Simulation summary

r2SCAN+rVV10 predicts that 211 MAX phase AlCTi₂ (+4.5% biaxial strain in the (10-10) plane) has a density of states N(E) averaged over approximately EF ± 0.2 eV of 0.344 states/eV per atom.
WC gives Au₆HfPd (C2) a density of states N(E) averaged over approximately EF ± 0.4 eV of 0.406 states/eV per atom.
vdW-DF2 gives ordered Hg₀.₇₅Zn₀.₂₅S₀.₅Te₀.₅ (P3m1) (+2.4% biaxial strain in the (0001) plane, other dimensions held) a ΔE vs. the undeformed cell of 10.06 meV per atom and a ⟨σ∥⟩ (tension positive) of 1.924 GPa.
DFT (PBEsol) gives P₂Pd (Pa3̄) an isotropic Poisson ratio (VRH) of 0.255, an aggregate compressional wave velocity VP of 6.902 km s⁻¹, a polycrystalline transverse sound velocity of 3.958 km s⁻¹ and an elastic Debye temperature θD of 526.4 K.
DFT (r2SCAN) gives Au₂PdZn₅ (I4/mmm) a density of states N(E) averaged over approximately EF ± 0.2 eV of 0.206 states/eV per atom.
DFT (r2SCAN) gives AgCu₂ (Cmcm) a first-shell Cu bond distance (max.) of 3.125 Å.
hybrid DFT (HSE06) gives O₂Sr (I4/mmm) (at 9 GPa) a volume change of -8.550 %.
DFT (PBEsol) gives Ga₂Mn₇O₆ (C2/m) a formation energy per atom of -1.07 eV atom⁻¹.
HSE06+D3(BJ) predicts that Pd3SeS3Te2 (P3m1) has a density of states N(E) averaged over approximately EF ± 0.2 eV of 0.325 states/eV per atom.
DFT (r2SCAN) gives Co₂In₂LaY₃ (Cm) a density of states N(E) averaged over approximately EF ± 0.2 eV of 0.625 states/eV per atom.
evGW@r2SCAN predicts that GeLi₂PbSe₄ (I4̄2m) has a computed direct gap Eg,dir of 2.640 eV.
DFT (PBEsol) gives Hf2Nb3WN6 (Amm2) a formation energy per atom of -1.29 eV atom⁻¹.
WC predicts that LuP₂Sc (R3̄m) has a volume per atom of 19.1 Å³ per atom.
r2SCANh gives MoS2 (P-6m2) an energy at which optical absorption first reaches 10 per micrometre of 2.341 eV, a reflectance at 589 nm of 35.06 %, an index of refraction n for 589 nm light of 3.903, an extinction coefficient at 589 nm of 0.024, an index of refraction n for 193 nm light of 2.359 and an extinction coefficient at 193 nm of 2.442. When MoS2 (hexagonal, P63/mmc) is measured, the refractive index is 4.7 (at 589 nm, single value for anisotropic crystal).
MVS gives Ca₃SeTe₂ (P3̄m1) an average electron effective mass of 0.37 m_0.
DFT (PBEsol) gives CGeZr₂ MAX phase (P6₃/mmc) (+1.5% biaxial strain in the (0001) plane) a density of states N(E) averaged over approximately EF ± 0.2 eV of 0.367 states/eV per atom, a ΔE vs. the undeformed cell of 6.103 meV per atom and a ⟨σ∥⟩ (tension positive) of 3.970 GPa.
DFT (r2SCAN) gives K2Ge2H4ICl (Pm) a reciprocal of the direction-averaged inverse hole effective mass of 1.818 m_0.
hybrid DFT (HSE06) predicts that CaI₃In (R3m) has a computed energy band gap of 4.18 eV.
SevenNet-0 (machine-learned potential) predicts that Ta (R-3m) has a volume per atom of 18.8 Å³ per atom. When Ta (P-421m) is measured, the volume is 18.44 Å³/atom (295 K, diffraction).
PET-OMat-S (machine-learned potential) gives CdPb₄Te₅ (C2/m) (at 4.5 GPa) a volume per atom of 31.0 Å³ per atom.
hybrid DFT (HSE06) gives AgAuNiSn₂ (P3m1) a bulk modulus B of 93 GPa.
SevenNet-l3i5 (machine-learned potential) gives AsBiSb₂Sn₂Zn₂ (P1) (+2.4% uniaxial strain along [001]) a volume per atom of 31.9 Å³ per atom.
DFT (r2SCAN) gives GeMnPt (P6₃/mmc) a minimum optical phonon frequency ω_min at the Γ point (imaginary modes negative) of -78.97 cm^-1.
DFT (r2SCAN) gives ordered CuBS₀.₅Se₁.₅ (Pc) a reciprocal of the direction-averaged inverse hole effective mass of 0.427 m_0 and a total energy minus that of the C2 configuration in which 50% of pairs are unlike of 3.673 meV per atom.
TM predicts that Mn₃Sn (Pm3̄m) (remark: not the ground state) has a computed energy band gap of 0.00 eV. In the lab, Mn3Sn (P63/mmc) shows a band gap of 0 eV (a metal, no gap).
MACE-MPA-0 (machine-learned potential) gives Mn₂NiTa₃ (Cmmm) an isotropic shear modulus μ (Hill approximation) of 79.20 GPa, a Young's modulus E in the Hill approximation of 212.7 GPa, an isotropic Poisson ratio (VRH) of 0.343, an aggregate compressional wave velocity VP of 4.900 km s⁻¹, a polycrystalline transverse sound velocity of 2.397 km s⁻¹ and an elastic Debye temperature θD of 330.4 K.
DFT (LDA) predicts that HfS₆Se₂Sn₃ (P3m1) (+3% biaxial strain in the (10-10) plane, other dimensions held) has a computed direct gap Eg,dir of 0.852 eV.
DFT (PBEsol) gives AuCs₄H₃ (Fmmm) (Fmmm order) a volume per atom of 34.7 Å³ per atom.
PET-MAD-S 1.6 (machine-learned potential) predicts that ordered Ta₀.₅Nb₀.₅Pd₃ (P6̄m2) (+2% biaxial strain in the (11-20) plane, other dimensions held) has a ΔE vs. the undeformed cell of 15.02 meV per atom and a ⟨σ∥⟩ (tension positive) of 7.430 GPa.
PET-MAD-S 1.6 (machine-learned potential) predicts that AlCsHgP₂ (C2/m) has a volume per atom of 28.7 Å³ per atom.
DFT (PBEsol) gives B₆LaNi₁₂ (R3̄m) a formation energy per atom of -0.44 eV atom⁻¹.
hybrid DFT (HSE06) gives Cl₄LiLu (I4₁/a) (+2.4% biaxial strain in the (100) plane) a computed energy band gap of 6.22 eV.